Ga3SbSTe5 (R3m); r²SCAN+D3(BJ); volume per atom: 26.6 A^3/atom
MoCoSi (P4/nmm); PET-OMat-S (machine-learned potential); volume per atom: 12.8 A^3/atom
Mg2STe (Pmc21); r2SCAN; volume per atom: 27.6 A^3/atom
L12 YPd3; PBEsol; volume per atom: 16.7 A^3/atom; vs experiment: volume = 16.83 Å³/atom (diffraction)
MgSc2Fe (P4/mmm); HSE12; volume per atom: 19.2 A^3/atom
Hf2TiS4Se2 (P3m1); PET-MAD-S 1.6+D3(BJ) (machine-learned potential); volume per atom: 22.1 A^3/atom
Cu4Se3 (I41/amd); r2SCAN; volume per atom: 22.3 A^3/atom
Ni3CoInBi (P-6m2); HISS+SOC; volume per atom: 13.8 A^3/atom
NaFeF3 (Cmcm), +2% uniaxial strain along [010]; SevenNet-0 (machine-learned potential) (remark: doubtful: it relaxed to a cell whose proportions differ from the given one's by over 8%); volume per atom: 12.6 A^3/atom; vs experiment: unstrained NaFeF3 (Cmcm): volume = 11.95 Å³/atom (300 K, diffraction)
Co2Pt3Ni2 (I4mm), +1.2% uniaxial strain along [110]; r2SCAN (remark: doubtful: the cells may be in different spin or electronic states, so their differences needn't come from the stated change); volume per atom: 12.9 A^3/atom
Mg4Mn3S6Se (R3m); SevenNet-0 (machine-learned potential); volume per atom: 23.3 A^3/atom
NbSi3C4 (Amm2), at 6 GPa; BEEF-vdW; volume per atom: 11.2 A^3/atom
Ti2Cu3Ag3 (Pmm2), (001) plane strained biaxially by -1.2%; PBEsol; volume per atom: 14.3 A^3/atom
Hf4NiPd7Al4 (P-43m); MACE-MPA-0 (machine-learned potential); volume per atom: 16.3 A^3/atom
KNaSrCaI6 (R3), +1% uniaxial strain along [11-20]; PBEsol; volume per atom: 42.5 A^3/atom
Ti4CoCu8Al3 (P4/mmm), under 4 GPa; r2SCAN; volume per atom: 13.0 A^3/atom